Simulation summary

compound; space group; case; lab value; theory; remark; result
In₄PAs₃; I-42m, tetragonal; -; -; PBE; -; E_f -0.2 eV/atom
B-tantalum(V) oxide; -; biaxially strained by +2.4% in the (001) plane, cell otherwise fixed; unstrained Ta2O5 (Amm2): band gap 4.0 eV (powder, diffuse reflectance); HSE06@PBE; -; calculated minimum vertical band gap 4.958 eV
BiFeS₃; R3m, rhombohedral; P = 8 GPa; -; r2SCAN; doubtful; magnetic moment 0.5 μ_B/atom
Ga₃Al₃As₂PSb₃; P31c, trigonal; -; -; PET-OMat-S+D3(BJ) (machine-learned potential); -; E_f -0.2 eV/atom
ScZrMnCo; P4mm, tetragonal; -; -; PET-OMat-S (machine-learned potential); -; compression modulus 99 GPa
Sn3Si5; R3m; +2% biaxial strain in the (0001) plane, other dimensions held; -; LDA; doubtful; electronic density of states near the Fermi level (within about 0.2 eV) 0.030 states/eV per atom
Cd₂STe; R3m, rhombohedral; P = 1.5 GPa; -; PBEsol; -; calculated band-gap energy 0.0 eV
hafnium nitride iodide (HfNI); -; nanosheet, isotropic in-plane strain of +1%; -; PBEsol; -; valence band maximum below the vacuum level 5.1 eV